First-principles data

Compound; Symmetry; Method; Volume [Å³/atom]; experimental value
cubic Li2O; Pn-3m; rigid-ion Morse (force field); 13.6; Li2O (Fm-3m): volume = 8.22 Å³/atom (diffraction)